DFT results

DFT-r2SCAN gives La3Al2O7 in I4/mmm a calculated band-gap energy of 0.00 eV. DFT-r2SCAN gives Al5As3S3 in Pmm2 a calculated band-gap energy of 1.97 eV. TASK gives Hg5O4Cl2 in Ibam a calculated band-gap energy of 1.10 eV. Measurements on Sr3SbN (Pm-3m) find a band gap of 1.15 eV (powder, diffuse reflectance). DFT-HSE06 gives cubic antiperovskite Sr3SbN a calculated band-gap energy of 0.95 eV. Measurements on Pd (Fm-3m) find a band gap of 0 eV (a metal, no gap). DFT-r2SCAN predicts that Pd in Fm-3m (no spin) has a calculated band-gap energy of 0.00 eV. DFT-r2SCAN gives Mg6Ge2Si in Immm a calculated band-gap energy of 0.43 eV. DFT-HSE06 gives LiSCN in Pnma a calculated band-gap energy of 4.68 eV. r2SCANh gives Cu3AsSe2S2 in C2 a calculated band-gap energy of 0.44 eV.